Calculated properties

[r2SCAN] alpha-USi2: theoretical density = 8.71 g/cm3 [measured: density 8.98 g/cm³ (body-centred tetragonal, theoretical density)]
[r2SCAN+U] K3CeU2O9 [P3m1]: μ_0M = 0.048 T
[r2SCAN] Cu4AuZn8 [I4/mmm, tetragonal]: hyperbolic bandwidth = 0.00 eV, mean imaginary part of the interband dielectric function from 800 to 2500 nm = 60
[r2SCAN] Cu4ZnAl [C2/m] (remark: metallic, and in good metals electrons carry most of the heat): B/G = 3.72, longitudinal sound velocity = 5.00 km/s, v_t = 2.23 km/s, mean sound velocity v_m = 2.51 km/s, Debye temperature = 325 K, minimum lattice thermal conductivity κ_min = 0.99 W/(m·K)
[r2SCAN] ordered Ba0.5Sr0.5MgSi [P4mm, tetragonal]: ΔE_f = -0.47 eV per atom
[r2SCAN] LaYCrN4 [P21/m, monoclinic]: average atomic basin volume of lanthanum from Bader analysis = 19.5 Å³, average atomic basin volume of yttrium from Bader analysis = 13.0 Å³, average atomic basin volume of chromium from Bader analysis = 7.2 Å³, average atomic basin volume of nitrogen from Bader analysis = 15.3 Å³
[r2SCAN] half-Heusler HfNiSn: V/N = 18.7 Å3/atom [measured: volume 18.76 Å³/atom (diffraction)]
[r2SCAN] Sc2Co3Si [R-3m, rhombohedral]: magnetic moment per atom = 0.44 μB per atom
[r2SCAN] Co3Ni3Cu [P63/m, hexagonal]: electric field gradient V_zz at Co = -1.75 ×10²¹ V/m², EFG asymmetry (Co) = 0.20, magnitude of C_Q(Co) = 17.8 MHz, highest Co NQR frequency = 3.79 MHz, electric field gradient V_zz at Ni = 1.34 ×10²¹ V/m², EFG asymmetry (Ni) = 0.55
[r2SCAN+rVV10] Na3Ce2USe6 [C2/m, monoclinic]: average atomic basin volume of sodium from Bader analysis = 9.7 Å³, average atomic basin volume of cerium from Bader analysis = 21.2 Å³, average atomic basin volume of uranium from Bader analysis = 22.4 Å³, average atomic basin volume of selenium from Bader analysis = 38.6 Å³
[r2SCAN] AgVSe2 [Pbcm, orthorhombic]: valence-band separation E_v1 − E_v2 within the VBM spin channel = 0.00 eV
[r2SCAN+rVV10] ordered CuIn0.5Ga0.5TeSe [C2, monoclinic]: electron effective mass m_e* at 19° from a = 0.064 m_0, electron effective mass in a direction tilted 19 degrees from the perpendicular to the ab plane = 0.074 m_0, electron effective mass along b = 0.077 m_0